* Mo4SeTe7 [Pm], -1.6% biaxial strain in the (001) plane: rev-vdW-DF2 atomic volume 24.2 Å^3/atom
* rhombohedral CdZnGe₂O₆ [R3, #146], using the CdZnSn₂O₆ cell parameters: HSE06@PBE calculated Eg^dir 2.454 eV
* tetragonal ZrAl₃, P = 8 GPa: r2SCAN volume change -6.188 %
* Na2MnSiO4 [Pmn21]: PBE+U a-axis length 6.442 angstrom, b-axis length 6.161 angstrom, unit-cell parameter c 5.449 angstrom
* HfTaWC [P-6m2]: PW91 calculated Eg 0.00 eV
* orthorhombic strontium zirconium lead oxide (Sr₂ZrPbO₆) [Pmm2, #25]: PBEsol calculated Eg^dir 1.464 eV
* triclinic hafnium titanium nitride (HfTi₅N₆) [P1̄, #2], biaxially strained by -2.4% in the (100) plane: MACE-MPA-0 (machine-learned potential) atomic volume 9.6 Å^3/atom
* Sr2TiRuO6 [I4/m]: PBEsol (remark: doubtful: the run may have ended in a false, metastable or unconverged electronic or spin state) magnetic moment 0.00 μ_B/atom
* monoclinic indium scandium nitride (InScN₂) [Cm, #8]: PBEsol ΔEf -0.87 eV/atom
* Fe2SeTe [Pmmn], -2.4% uniaxial strain along [001]: PBEsol D(E) averaged from about 0.2 eV below to about 0.2 eV above EF 0.988 states/eV per atom, spin polarisation of the electronic states near the Fermi level -18.38 %, max. atomic spin moment ms 1.519 μB, strain energy 3.749 meV/atom, uniaxial stress (+ tensile, − compressive) -3.128 GPa
* Si2CGe [Cm]: PBEsol a-axis length 11.43 angstrom, b-axis length 3.404 angstrom, unit-cell parameter c 6.210 angstrom, calculated density 3.926 g/cm³, avg. NN distance rNN 2.027 angstrom, angle β between the conventional lattice vectors a and c 99.54 degrees
* Sn3Si5 [Cm]: LDA (remark: doubtful: the gap is so narrow that the bands may be crossed or inverted) calculated Eg^dir 0.144 eV
* hexagonal MoTaS₂Se₂ [P6̄m2, #187], sheared by +3% between the [112̄0] and [11̄00] axes: PBE+D3(BJ) D(E) averaged from about 0.2 eV below to about 0.2 eV above EF 0.450 states/eV per atom, strain energy 3.886 meV/atom, shear stress τ 2.128 GPa
* Cs2SnI6 [Fm-3m], +2% uniaxial strain along [111], other dimensions held: WC strain energy 1.599 meV/atom, uniaxial stress (+ tensile, − compressive) 0.590 GPa
* cubic perovskite RbZnF3 [Pm-3m]: HSE06@PBE calculated Eg^dir 7.509 eV
* monoclinic PtCo₃SiGe₃ [Pm, #6]: vdW-DF2 atomic volume 15.5 Å^3/atom
* orthorhombic MoTeO₆ [Pmn2₁, #31]: PBE (remark: doubtful: it includes the strain energy of another functional's geometry) ΔEf -0.96 eV/atom
* Ge7Si [P3m1]: PBEsol atomic volume 22.5 Å^3/atom
* orthorhombic Fe₇Pt intermetallic [Cmmm, #65]: EAM (force field) atomic volume 11.8 Å^3/atom
* chalcopyrite CdGeAs₂, biaxially strained by +1.5% in the (001) plane: r2SCAN strain energy 2.645 meV/atom, mean biaxial stress (tension positive) 1.119 GPa
* SiO2 [Ima2]: PBEsol (remark: doubtful) directional harmonic mean hole mass ⟨1/mh*⟩⁻¹ 3.691 m_e
* orthorhombic MnFe₂Pd₃Ni₆ intermetallic [Pmm2, #25]: r2SCAN magnetic moment 1.30 μ_B/atom
* trigonal Cd₂STe [P3m1, #156], +1% uniaxial deformation along [112̄0]: HSE06 calculated Eg^dir 0.848 eV
* tungsten sulfide (WS₂), nanosheet, biaxial strain ε∥ = -1%: PBE frequency of the lowest Γ-point optical mode (negative values denote imaginary frequencies) 289.3 1/cm
* tetragonal LiOH [P4/nmm, #129], ε_biax = +2% in the (001) plane, all other strains zero: r²SCAN+D4 calculated Eg^dir 4.762 eV
* ZnIn2S4 [I-4]: r2SCAN atomic volume 24.2 Å^3/atom; vs experiment: ZnIn2S4 (R3m): volume 22.65 Å³/atom (diffraction)
* cubic CoNi intermetallic [Pm3̄m, #221]: PBEsol ΔEf 0.17 eV/atom
* orthorhombic scandium aluminum nitride (Sc₄Al₃N₇) [Immm, #71], biaxially strained by -2.4% in the (001) plane: PBEsol strain energy 20.00 meV/atom, mean biaxial stress (tension positive) -13.64 GPa
* ZnNiO2 [R-3m]: PBEsol magnetic moment 0.50 μ_B/atom
* trigonal Cd₄SeTe₃ [P3m1, #156], biaxially strained by +2% in the (0001) plane: PW91 directional harmonic mean hole mass ⟨1/mh*⟩⁻¹ 0.145 m_e
* hexagonal MnNBr [P6̄m2, #187], P = 1 GPa: r²SCANh (remark: not the ground state) max. atomic spin moment ms 4.493 μB
* perovskite LuCrO₃, P = 3 GPa: PBEsol (remark: not the ground state) frequency of the lowest Γ-point optical mode (negative values denote imaginary frequencies) 74.64 1/cm